With TASK, we obtain for cubic BaZrO3 (space group Pm-3m) (on the lattice of PbZrO3) a theoretical E$_{gap}$ of 4.51 eV. In the lab, BaZrO3 (Pm-3m) shows an optical gap of 4.76 eV (assuming an indirect gap, at an unstated temperature, from a Tauc plot of transmission, on a single crystal).